DFT results

cadmium aluminum sulfide (CdAl2S4) (#141); vdW-DF; computed widest gap near the Fermi level: 2.753 eV; computed gap between filled and empty levels: 2.753 eV [experimental value: CdAl2S4 (tetragonal, I-4): band gap = 4.2 eV (approximate)]
Fe-Co-Ni compound Fe2Co4Ni (#12); GGA-PBEsol; formation energy: 0.0 eV/atom
CdCoTe2 (R3m); GGA-PBEsol (remark: not the ground state); lattice constant a: 4.257 Å; lattice constant c: 21.41 Å; density: 6.325 g/cm³
cubic Ag2O (#224); GGA-PBEsol; volume: 17 Å³/atom [experimental value: volume = 17.50 Å³/atom (diffraction)]
clinoenstatite-type MgGeO3(001) slab, d_slab = 10.2 Å; GGA-PBE; electron affinity: 3.6 eV
iron cobalt boride (FeCoB) (#46), (010) surface, d_slab = 10.1 Å; GGA-PBE; density of states within about 0.2 eV of the Fermi level: 0.827 states/eV per atom; spin polarisation near the Fermi level: -44.10 %; largest spin moment on one atom: 2.563 μB
GaAlB2N4(11-20) slab (#156), d_slab = 7.2 Å; GGA-PBE; ionization potential: 5.1 eV
Ba3SrSn4O12 (Im-3m); GGA-PBEsol; density: 6.939 g/cm³; mean distance to the nearest neighbour: 2.228 Å; lattice constant a: 8.234 Å; mean distance from Ba to its 12 nearest neighbours: 2.921 Å; mean distance from Sr to its 12 nearest neighbours: 2.883 Å
lead selenide (PbSe) (#63), freestanding sheet, 4-layer slab; rev-vdW-DF2 (remark: doubtful); hole mass (harmonic mean over directions): 0.178 m_e
HfTi3O8 (C222), neutral Ti vacancy (site 1 of 2), 36-atom cell, from the pure elements; GGA-PBEsol; formation energy: 15.8 eV
Al2PAs (R3m), (11-20) surface, 9.9 Å film; GGA-PBE; electron affinity: 4.7 eV
Cd3Hg3S3TeSe2 (P31m); LDA (remark: doubtful: it includes the strain energy of another functional's geometry); energy of mixing from CdHgSSe and CdHgSTe in the P3m1 structure: -1.695 meV/atom
magnesium zinc cadmium oxide (MgZnCd4O6) (#5); GGA-PBE; volume: 15 Å³/atom
Co2Cu2Al (Imm2), (110) surface, 6.2 Å film; rVV10; magnetic moment: 0.5 μB/atom
Hf2Sn2S3Se5 (Cm), sheet, 1 layer; rev-vdW-DF2 (remark: doubtful: it includes the strain energy of another functional's geometry); formation energy: -0.9 eV/atom
Nb2CS2, P_S in a sheet, doped with 7.14% phosphorus; GGA-PBEsol (remark: doubtful); work function: 5.6 eV
zirconium titanium nitride (ZrTi4N5) (#71); MACE-MPA-0 (machine-learned potential); volume: 10 Å³/atom
lithium magnesium hydride (LiMgH3) (#161), (11-20) surface, d_slab = 9.9 Å; PBE+D3; ionization potential: 5.6 eV
ruthenium nickel silicide (RuNiSi4) (#12); GGA-PBEsol; density of states within about 0.4 eV of the Fermi level: 0.261 states/eV per atom
alpha-Ti (P63/mmc), neutral Ti interstitial, 36-atom cell; r²SCAN; density of states within about 0.4 eV of the Fermi level: 1.073 states/eV per atom
beta-GaS (#194); PBEsol+D3(BJ) (remark: doubtful: it includes the strain energy of another functional's geometry); formation energy: -0.7 eV/atom [experimental value: formation enthalpy = -210 kJ/mol (298 K)]
Zn3SSe2(11-20) slab (#156), d_slab = 6.0 Å; GGA-PBE; electron affinity: 3.7 eV
magnesium cadmium telluride (MgCdTe2) (#122), (110) surface, d_slab = 4.6 Å; LDA (remark: doubtful: it includes the strain energy of another functional's geometry); surface energy: 0.4 J/m2
B2 CsCl, Cs_i[0], 32-atom simulation cell, Cs-rich chemical potentials; SevenNet-0 (machine-learned potential); formation energy: 0.5 eV